Simulation summary

* BiI (Pm-3m): SCAN (remark: doubtful: it includes the strain energy of another functional's geometry) enthalpy of formation 0.27 eV per atom; vs lab value: BiI (C2/m): formation enthalpy -13.33 kcal/mol (298 K)
* Al2AsSb (P3m1), +1% uniaxial strain along [0001]: PBE E_strain 0.936 meV atom⁻¹, σ (uniaxial, tension positive) 1.119 GPa
* monoclinic iron arsenic sulfide (FeAsS) (P21/c, #14): WC average volume per atom 14.2 Å^3/atom; vs lab value: volume 14.62 Å³/atom (diffraction)
* monoclinic HfZrN2 (C2, #5), using the HfNbN2 cell parameters: r²SCAN N(E) within ~0.4 eV of EF 0.273 states/eV per atom
* Ga2Te5 (I4/m): PET-OMat-S+D3(BJ) (machine-learned potential) bulk modulus 24 GPa
* rhombohedral TlGeI3 (R3m, #160), using the CsGeI3 cell parameters: r²SCAN theoretical minimum direct band gap 0.969 eV
* icosahedral boron arsenide (B6As): HSE06@PBE theoretical band gap Eg 3.39 eV; vs lab value: band gap 3.2 eV
* rhombohedral NbVCSi (R3m, #160): PBEsol average volume per atom 12.6 Å^3/atom
* cubic Fe4Co3Pd (Im-3m, #229): PBEsol density 9.013 g cm⁻³, mean nearest-neighbour distance 2.475 Å, unit cell dimension a 5.715 Å, mean bond length between the Pd site and its 8 nearest neighbours 2.475 Å
* orthorhombic CoPdF4 (Cmmm, #65): LAK (remark: doubtful: the run may have ended in a false, metastable or unconverged electronic or spin state) N(E) within ~0.2 eV of EF 1.718 states/eV per atom, degree of spin polarisation around EF -23.52 %, maximum local spin moment 2.879 μB
* β-tin nitride: r²SCAN theoretical band gap Eg 0.52 eV; vs lab value: Sn3N4 (γ, spinel, Fd-3m): band gap 1.6 eV (direct, approximate)
* orthorhombic Fe5Sn2As (Pbam, #55): PBE net magnetization 1.31 μ_B/atom
* DyPtBi (F-43m), -1% biaxial strain in the (001) plane: PBE (remark: doubtful: the cells may be in different spin or electronic states, so their differences needn't come from the stated change) N(E) within ~0.2 eV of EF 2.094 states/eV per atom, mean Fermi velocity ⟨vF⟩ 0.765 10⁵ m/s, degree of spin polarisation around EF -89.02 %, maximum local spin moment 4.721 μB, E_strain -31.54 meV atom⁻¹, mean in-plane stress σ∥ (positive = tensile) -1.317 GPa
* tetragonal Y2Sc4InN7 (I4mm, #107): PBEsol modulus of rigidity (Hill average) 127.6 GPa, isotropic Young's modulus in the Voigt–Reuss–Hill (VRH) scheme 311.3 GPa, elastic modulus C11 370.9 GPa, elastic modulus C12 83.54 GPa, elastic modulus C13 112.8 GPa, elastic modulus C33 307.7 GPa
* hexagonal titanium orthosilicate (TiSiO4) (P-6m2, #187), uniaxial [11-20] strain of +0.5%: rigid-ion Morse (force field) average volume per atom 20.0 Å^3/atom
* rock-salt MgS (Fm-3m), -2% biaxial strain in the (001) plane: GW (G₀W₀@PBEsol) theoretical band gap Eg 4.15 eV